Cs2MgI4 (space group I4/mmm); PET-MAD-S 1.6 (machine-learned potential); bulk modulus: 13 GPa
Rb<sub>2</sub>Ag<sub>2</sub>SeTe (space group P-6m2); N12; elastic constant C44: 10.71 GPa; Poisson's ratio (Hill average): 0.262; longitudinal speed of sound in a polycrystal: 2.940 km/s; transverse speed of sound in a polycrystal: 1.670 km/s; elastic Debye temperature: 173.8 K
LaAuCuGa (space group R3m); r2SCAN; phonon-limited resistivity at 300 K: 60.1 μΩ cm
ScInS<sub>2</sub> (space group P6<sub>3</sub>/mmc); r2SCAN; volume: 22.5 Å³ per atom
InGaAl2Sb4 (space group Pmm2); PBEsol; hole mass (harmonic mean over directions): 0.091 m_e; shear modulus (Hill average): 27.21 GPa; Young's modulus (Hill average): 69.18 GPa; Poisson's ratio (Hill average): 0.271; Vickers hardness (empirical estimate): 4.108 GPa
A15 Ta<sub>3</sub>Au, +1% uniaxial strain along [001], other dimensions held; LDA; calculated band gap: 0.00 eV; vs measured: unstrained Ta3Au (A15, Pm-3n): band gap = 0 eV (a metal, no gap)
ZrSi<sub>3</sub>C<sub>4</sub> (space group R3m); MACE-MPA-0 (machine-learned potential); volume: 11.9 Å³ per atom
Ca<sub>2</sub>HfZrAs<sub>4</sub> (space group P2/m); PBEsol; formation energy: -1.19 eV per atom
strontium thioaluminate (space group I422); PBEsol; electron effective mass: 0.45 electron masses
K<sub>2</sub>AgSbO<sub>4</sub> (space group I-4); PBEsol (remark: doubtful); mean electronic relative permittivity: 3.942; long-wavelength refractive index (mean over directions): 1.985
RbNaNb2O6 (space group Pm); r2SCAN (remark: doubtful: the cell's symmetry or starting geometry may have kept it from a lower structure); hole mass (harmonic mean over directions): 1.539 m_e
In<sub>6</sub>NP<sub>2</sub>As<sub>3</sub> (space group P3m1), -2% biaxial strain in the (0001) plane; HSE06; calculated band gap: 0.00 eV
BaSr<sub>3</sub>O<sub>4</sub> (space group Pm-3m), at 6 GPa; PBEsol; lowest optical phonon at the zone centre (negative if imaginary): 67.76 cm⁻¹; mean lattice thermal conductivity at 300 K: 6.473 W/(m K); mean lattice thermal conductivity at 300 K with a single isotope of each element: 6.489 W/(m K)
MgZn<sub>2</sub>C<sub>3</sub>N<sub>6</sub> (space group C2/m); HSE06 (remark: doubtful: it includes the strain energy of another functional's geometry); energy of mixing from MgCN2 and ZnCN2 in the R-3m structure: 0.460 meV/atom
TiPt6Si4 (space group P-6m2); optB88-vdW; calculated band gap: 0.00 eV
TaPd2Al (space group P4/mmm); r2SCAN; formation energy: -0.59 eV per atom
InGa<sub>3</sub>As<sub>3</sub>Sb (space group P3m1); MS1; volume: 26.0 Å³ per atom
Na<sub>2</sub>SrPbI<sub>6</sub> (space group R3); PBEsol+D3; formation energy: -1.61 eV per atom
PdCu (space group R-3m); PBEsol; formation energy: -0.08 eV per atom; vs measured: PdCu (Pm-3m): formation enthalpy = -25.3 kJ/mol
CsRbSnBrCl<sub>3</sub>I<sub>2</sub> (space group C2); PBEsol; calculated band gap: 1.23 eV
cobalt monoboride (space group P-6m2); PBEsol (remark: without LO-TO splitting); highest zone-center phonon: 583 cm⁻¹
SnSi<sub>3</sub> (space group P-6m2), +1% uniaxial strain along [0001]; r2SCAN; density of states within about 0.2 eV of the Fermi level: 0.098 states/eV per atom; energy relative to the unstrained cell: 1.203 meV/atom; uniaxial stress, positive in tension: 1.674 GPa
Cd<sub>2</sub>SbI (space group I-42d); PBEsol; volume: 36.7 Å³ per atom
Zn7S6Se (space group R3m); PBEsol; bulk modulus: 77 GPa